GGA-PBEsol run on Ni3Sn2BiSb [Cm], 1 + 1 superlattice finished: ρ = 9.619 g/cm³, mean nearest-neighbor separation = 2.592 Å, a-axis length = 12.26 Å, lattice parameter b = 4.057 Å, lattice parameter c = 5.365 Å, interaxial angle β in the conventional cell = 105.7 deg
LDA run on Sb2Se2Te, 2D form (remark: doubtful) finished: E_vac − E_CBM = 4.44 eV
PET-MAD-S 1.6+D3(BJ) (machine-learned potential) run on NaCl finished: volume = 21.4 A^3/atom; vs observed: volume 22.42 Å³/atom (295 K, diffraction)
GGA-PBE run on orthorhombic SnSSe [I212121] finished: ΔHf = -0.31 eV per atom
GGA-PBE run on monoclinic Cd2MgZnSeTe3 [Pm], superlattice with a 1 + 1 repeat finished: directionally averaged hole effective mass (harmonic mean) = 0.221 m₀
GGA-PBEsol run on ZrNiGe half-Heusler finished: me* = 0.66 m₀
PET-MAD-S 1.6+D3(BJ) (machine-learned potential) run on CdF2, 2D form, parallel-stacked bilayer, F on top of F finished: bilayer E_bind per unit area = 0.113 J m-2
PET-OMat-S (machine-learned potential) run on trigonal CrFeCN [P3m1], superlattice with a 4 + 4 repeat finished: volume = 9.7 A^3/atom
GGA-PBEsol run on orthorhombic NaAuO [Cmme] finished: ρ = 7.066 g/cm³, mean nearest-neighbor separation = 2.061 Å, a-axis length = 6.901 Å, lattice parameter b = 7.533 Å, lattice parameter c = 4.266 Å, average nearest-neighbor distance around Na (CN = 2) = 2.202 Å
GGA-PBEsol run on tetragonal Sn2Ge2SeSTe2 [P4mm], superlattice with a 2 + 2 repeat finished: ΔHf = -0.24 eV per atom
rSCAN run on Ir finished: volume = 14.3 A^3/atom; vs observed: volume 14.15 Å³/atom (diffraction)
MACE-MPA-0 (machine-learned potential) run on tetragonal ScHgInC2 [P-4m2] finished: ΔHf = 0.90 eV per atom
GGA-PBEsol run on fluorite HfO2 finished: volume = 10.7 A^3/atom; vs observed: volume 11.15 Å³/atom (diffraction)
GGA-PBE run on Cd2MgZnTe4 [P2221], 2 + 2 superlattice finished: me* = 0.10 m₀
PET-OMat-S (machine-learned potential) run on tetragonal HfCoNi [P-4m2], superlattice with a 2 + 2 repeat finished: K0 = 170 GPa
GGA-PBE run on NbSbTe8 [P422], 1 + 1 superlattice finished: volume = 34.9 A^3/atom
r²SCAN run on hexagonal V4C2AsP [P-6m2], superlattice with a 1 + 1 repeat finished: ρ = 6.068 g/cm³, mean nearest-neighbor separation = 2.167 Å, a-axis length = 3.087 Å, lattice parameter c = 11.07 Å, average nearest-neighbor distance around As (CN = 6) = 2.535 Å, average nearest-neighbor distance around P (CN = 6) = 2.412 Å
GGA-PBE run on Li4Cu2GeSb [P-4m2], 1 + 1 superlattice finished: electronic DOS in a window of about ±0.4 eV centered on the Fermi energy = 0.201 states/eV per atom
PET-OMat-S (machine-learned potential) run on orthorhombic PdCoSi2 [Pmc21] finished: K0 = 166 GPa
PBE+rVV10L run on InS, 2D form, bilayer, 180° twist, S on top of S finished: bilayer E_bind per unit area = 0.128 J m-2
PBE+D3(BJ) run on TaSTe, sheet, two layers, turned 180°, S over Te finished: calculated band gap Eg = 0.00 eV
HSE run on SbBiSeTe2, 2D form, parallel-stacked bilayer, Te on top of Te (remark: doubtful) finished: E_vac − E_CBM = 4.24 eV
PET-MAD-S 1.6 (machine-learned potential) run on tetragonal Y3Si2F [P-4m2] finished: ΔHf = -1.24 eV per atom
GGA-PBEsol run on tetragonal ordered In0.5Al0.5P [P-4m2] finished: calculated band gap Eg = 1.50 eV; vs observed: In0.5Al0.5P (alloy, F-43m): smallest direct gap 2.61 eV (film, 6e+17 carriers per cm³, p-type cladding layer in laser structure, photoreflectance)
LDA run on CdHgZn2S2Se2 [P3m1], 2 + 2 superlattice finished: me* = 0.06 m₀
SevenNet-0 (machine-learned potential) run on Nb2AsP [Cm] finished: ΔHf = -0.79 eV per atom
LDA run on MoTe2, 2D form, bilayer, 180° twist, Te on top of Te finished: IP = 5.16 eV
LDA run on Ge2P2Te, sheet, two layers, turned 180°, P over a deeper P finished: electronic DOS in a window of about ±0.2 eV centered on the Fermi energy = 0.380 states/eV per atom
PBEsol+D3(BJ) run on tetragonal Rb2KAuO [P4/mmm] finished: volume = 29.0 A^3/atom
r2SCAN+rVV10 run on TaS2, sheet finished: electronic DOS in a window of about ±0.2 eV centered on the Fermi energy = 0.519 states/eV per atom
PBE+D3(BJ) run on GeSSe, 2D form, 180°-twisted bilayer, S-on-Ge stacking (remark: doubtful) finished: E_vac − EF = 5.52 eV
rigid-ion Morse (force field) run on wurtzite MgO [P63mc] finished: volume = 12.1 A^3/atom; vs observed: MgO (Fm-3m): volume 9.35 Å³/atom (300 K, diffraction)